Simulation summary

Within hybrid DFT (HSE06), orthorhombic CsAg2F3 (Immm, no. 71) is found to have a density of 5.631 g/cm³, a mean distance to the nearest neighbour of 2.500 Å, a lattice constant a of 3.935 Å, a lattice constant b of 4.861 Å, a lattice constant c of 12.51 Å and a mean distance from the F site to its first shell of neighbours of 2.424 Å.
trigonal Ti3W3Al2C4 (P-3m1, no. 164) was studied in PET-MAD-S 1.6 (machine-learned potential), where its bulk modulus equals 188 GPa.
zircon-type gadolinium orthoarsenate was studied in PBE0, where its volume equals 13.6 Å³/atom.
rhombohedral ordered InP0.4As0.6 (R3m, no. 160) was studied in PET-MAD-S 1.6 (machine-learned potential), where its energy of formation equals -0.37 eV/atom.
cubic AlPdNiIn (F-43m, no. 216) was studied in DFT-PBEsol, where its lowest optical phonon at the zone centre (negative if imaginary) equals 118.7 cm⁻¹ and its electrons' mean free path at 300 K equals 9.549 nm.
tetragonal Y3Sc2GaN6 (P4/mmm, no. 123) was studied in hybrid DFT (HSE06), where its calculated smallest direct gap equals 1.185 eV.
orthorhombic Au3Sn (Pmmn, no. 59) was studied in DFT-PBEsol, where its lowest optical phonon at the zone centre (negative if imaginary) equals 33.86 cm⁻¹.
rhombohedral ordered GaP0.75Sb0.25 (R3m, no. 160) was studied in GFN1-xTB (tight binding), where its volume equals 24.0 Å³/atom.
Y2TeS (P63/mmc) was studied in PET-MAD-S 1.6 (machine-learned potential), where its lowest optical phonon at the zone centre (negative if imaginary) equals 74.13 cm⁻¹.
Within r²SCAN+SOC, monoclinic Ta2NbCN2 (Pm, no. 6) is found to have a density of states within about 0.4 eV of the Fermi level of 0.232 states/eV per atom.
tetragonal VNi (P4/mmm, no. 123) was studied in DFT (r2SCAN), where its density of states within about 0.2 eV of the Fermi level equals 0.848 states/eV per atom and its mean Fermi velocity equals 3.845 10⁵ m/s.
orthorhombic Ga2TaAsO8 (Cmmm, no. 65) was studied in DFT-PBEsol (remark: doubtful), where its mean electronic relative permittivity equals 5.125 and its long-wavelength refractive index (mean over directions) equals 2.264.
monoclinic BeZn3Se4 (Pm, no. 6) was studied in WC (remark: doubtful: it includes the strain energy of another functional's geometry), where its energy of formation equals -0.68 eV/atom.
tetragonal FeNi4 (I4/m, no. 87) was studied in DFT (r2SCAN), where its lowest optical phonon at the zone centre (negative if imaginary) equals 182.8 cm⁻¹.
Within r²SCAN+rVV10, Mo2ZrS3Te3 (P3m1) is found to have a lowest optical phonon at the zone centre (negative if imaginary) of 19.32 cm⁻¹.
monoclinic HfSnSi2CGe3 (Cm, no. 8) was studied in PET-MAD-S 1.6 (machine-learned potential), where its volume equals 20.0 Å³/atom.
Gd3AlC (Pm-3m) was studied in PBEsol+SOC, where its net moment equals 4.22 μB/atom.
Within DFT (LDA), rhombohedral Mo2N (dimolybdenum nitride) (R-3m, no. 166) (under an applied pressure of 4 GPa) is found to have a volume of 11.4 Å³/atom. As measured, Mo2N (I41/amd) at ambient pressure has a volume of 11.76 Å³/atom (diffraction).
Within hybrid DFT (HSE06), orthorhombic Ca2SnO4 (calcium orthostannate) (Pbam, no. 55) ((001) plane strained biaxially by +3%) is found to have a calculated smallest direct gap of 4.431 eV, an energy relative to the unstrained cell of 18.69 meV/atom and a mean in-plane stress, positive in tension of 7.328 GPa. In experiments on unstrained Ca2SnO4 (Pbam), the band gap is 5.05 eV.
Within GFN1-xTB (tight binding), orthorhombic Al4NP3 (Amm2, no. 38) is found to have an elastic Debye temperature of 479.5 K.
scheelite-type scandium vanadate ((001) plane strained biaxially by +1.5%) was studied in DFT (r2SCAN), where its energy relative to the unstrained cell equals 4.911 meV/atom and its mean in-plane stress, positive in tension equals 4.873 GPa.
VGaRu2 (P4/mmm) was studied in DFT (r2SCAN) (remark: without LO-TO splitting), where its top optical phonon equals 272 cm-1.
Within DFT-PBEsol, tetragonal ordered In0.6Ga0.4Sb (I-4m2, no. 119) is found to have a lowest optical phonon at the zone centre (negative if imaginary) of 33.56 cm⁻¹, a mean lattice thermal conductivity at 300 K of 8.938 W/(m K), a lattice thermal conductivity across the c axis at 300 K of 9.955 W/(m K) and a mean lattice thermal conductivity at 300 K with a single isotope of each element of 9.001 W/(m K).
Within PBEsol+DMFT, tetragonal Ni5SiAs (P4/mmm, no. 123) is found to have a largest lasting moment of a d shell in the paramagnet of 0.056 μB, a largest instantaneous moment of a d shell of 0.997 μB and a mass enhancement of the quasiparticles of 1.318.
Within r²SCAN+D4, cubic Rb3SeO4H (P-43m, no. 215) is found to have an energy of formation of -1.26 eV/atom.
cubic Mg4LaY (F-43m, no. 216) was studied in DFT-PBEsol, where its density of states within about 0.2 eV of the Fermi level equals 1.082 states/eV per atom.
cubic Cs2LiInCl6 (Fm-3m, no. 225) was studied in PET-OMat-S+D3(BJ) (machine-learned potential), where its volume equals 27.4 Å³/atom. In the lab, Cs2LiInCl6 (R-3m) shows a volume of 28.02 Å³/atom (diffraction).
1T-titanium diselenide (+2.4% [11-20] uniaxial strain) was studied in PBEsol+DMFT, where its largest lasting moment of a d shell in the paramagnet equals 0.000 μB, its largest instantaneous moment of a d shell equals 1.466 μB and its mass enhancement of the quasiparticles equals 1.095.
rhombohedral CaAg2Ga (R-3m, no. 166) was studied in DFT (LDA), where its density of states within about 0.2 eV of the Fermi level equals 0.373 states/eV per atom and its mean Fermi velocity equals 8.444 10⁵ m/s.
rhombohedral Pb4SnTe5 (R-3m, no. 166) ((0001) plane strained biaxially by -1%) was studied in r²SCAN+rVV10, where its calculated band gap equals 0.60 eV. When Pb0.8Sn0.2Te (alloy, Fm-3m) is measured, the band gap is 0.21 eV (300 K, p-type, electrolyte contact, near-surface region, capacitance-voltage extrapolation).
cubic Rb2CaCdF6 (Fm-3m, no. 225) was studied in HSE06+BSE, where its binding energy of the lowest direct exciton equals 1.962 eV, its energy of the lowest bright exciton equals 6.383 eV and its refractive index at 589 nm with excitons equals 1.548.
Within DFT-PBEsol, Ba4N2HI (R-3m) is found to have a mean electron mass of 0.71 m_e.